Crystal, Symmetry, Functional, V/N [A^3/atom], measured
monoclinic Cu4O, C2/c, r²SCAN, 11.2, -
monoclinic AuTaSbS5, Pm, r2SCAN+rVV10, 22.1, -
monoclinic SiAs9, C2/m, r²SCAN, 54.5, -
Mg6As, Pmmn, r²SCAN, 23.1, -
triclinic MoH2F8, P1, r²SCAN, 13.7, -
trigonal bismuth zinc titanate (Bi2ZnTiO6), P312, r2SCAN+D4, 13.8, -
cubic molybdenum(III) fluoride (MoF3), Pm-3m, r2SCAN+U, 17.4, volume 14.81 Å³/atom (diffraction)
orthorhombic LuFe6Co4Si2, Immm, r²SCAN, 12.5, -